W2MoGe3Si3 (I4mm), +1% biaxial strain in the (001) plane; r2SCAN; strain normal to the (001) plane: -0.370 %
HfTi3O8 (P-4m2), -1% biaxial strain in the (100) plane; GFN1-xTB (tight binding); computed band gap: 1.49 eV
rhombohedral Sb2S3 (R-3m), +0.75% biaxial strain in the (0001) plane; PBE+D3(BJ); volume: 23.8 Å³/atom [experiment: unstrained Sb2S3 (Pnma): volume = 24.30 Å³/atom (diffraction)]
SnSe2, sheet; PBEsol; ionization potential: 5.98 eV
tetragonal WSi2; PBE (remark: without LO-TO splitting); highest zone-center phonon: 436 cm-1 [experiment: WSi2 (I4/mmm): highest zone-centre phonon = 450 cm⁻¹ (film, Raman scattering)]
trigonal La2YLuO6 (P3m1), -2% biaxial strain in the (0001) plane; B3LYP; computed band gap: 5.37 eV
4H-SiC (P63mc), +3% biaxial strain in the (0001) plane; PBEsol; strain normal to the (0001) plane: -0.587 %
rhombohedral Y2CdP2Br2 (R3m); PET-OMat-S (machine-learned potential); volume: 30.0 Å³/atom
rhombohedral CrF3 (R-3c); LDA; magnetic moment: 0.75 μB/atom
trigonal Zn2STe (P3m1), +2.25% shear strain between [1-100] and [11-20]; RPBE+D3; hole mass (harmonic mean over directions): 0.263 m_e
tetragonal PtNiAl2 (P4/mmm), +1.12% shear strain between [010] and [001]; optB88-vdW; lowest optical phonon at the zone centre (negative if imaginary): 90.14 cm⁻¹
KNaLi2Se2 (P4mm), -2% biaxial strain in the (001) plane; PBE; computed band gap: 2.14 eV